Calculations on MgZr4C3 (P63/mmc) with r2SCAN yield a Wulff-averaged surface energy of 1.63 J/m^2, a Wulff area ratio A_{hkl}/A_total for the dominant form of 38.7 %, a flatness of the equilibrium crystal shape of 1.37, a crystal elongation from the Wulff construction of 1 and an energy of formation of a 5 nm nanocrystal of -0.561 eV atom⁻¹.
With r2SCAN+rVV10, we obtain for Ge2Te3 (P-31c) an enthalpy of formation of -0.03 eV atom⁻¹.
With r2SCAN, we obtain for Ca2Pt4AlSi3 (P-4m2) a magnetization M of 0.00 μ_B/atom.
With r2SCAN+U, we obtain for the Y7GaCr8Te8O48(0 1 2) surface (P-1) (remark: may be polar) an E_surf of 1.26 J/m^2.
With RPBE, we obtain for the RhPt3(1 1 2) surface (I4/mmm) an adsorption energy of atomic hydrogen at the GGA-RPBE level of -0.35 eV, an adsorption energy of atomic sulfur at the GGA-RPBE level of -1.663 eV and a DFT-RPBE ΔΔE_ads(H − S) of 1.31 eV.
Calculations on bismuth chromite (BiCrO3) (Pnma) with r2SCAN+U yield a G-modulus of 88 GPa and an E of 228 GPa.
With r2SCANh, we obtain for PtGeSe (Pca21) an enthalpy of formation of -0.66 eV atom⁻¹.
Calculations on the DyNb2Ga4(1 0 1) surface (I4/mmm) with r2SCAN yield an adsorption energy E_ads of F at the r2SCAN level of -1.792 eV.
Calculations on thorutite (thorium titanate) with r2SCAN yield a G-modulus of 69 GPa and an E of 182 GPa.
Calculations on Cu3AlSe4 (I-42m) with r2SCAN yield a G-modulus of 18 GPa and an E of 51 GPa.
Calculations on CrUO4 (Pbcn) with HSE06 yield a largest atomic magnetic moment of 2.43 μB, a Js of 0.64 T and a magnetic energy difference ΔE = E_other − EFM (lowest-energy other order) of 2 meV per magnetic atom.
Calculations on inverse spinel zinc orthostannate (Imma) with r2SCAN yield a high-frequency dielectric constant ε∞ (r2SCAN) of 4.07. Experiment gives Zn2SnO4 (Fd-3m) an electronic permittivity of 4.06 (film, optical reflectance).